Bi2O2S [I4/mmm] was studied in r²SCAN+rVV10, where its D_calc equals 9.16 g/cc, its formation energy with respect to competing phases equals -45 meV per atom and its cohesive energy per atom equals 3.89 eV atom⁻¹.
Within a hybrid's calculation of manganese's light (HSE06 ΔSCF on r²SCAN+U's structure, scaled to measurement), BaCaGa4O8 [Imm2] is found to have a luminescence energy of divalent manganese of 1.77 eV.
Zr9Ta3Pd32Al14 [Cmm2] was studied in r²SCAN, where its calculated band gap E_g equals 0.00 eV.
Within r²SCAN+rVV10, Pt4CuAg3 [P2/m] is found to have a formation energy of -0.09 eV atom⁻¹.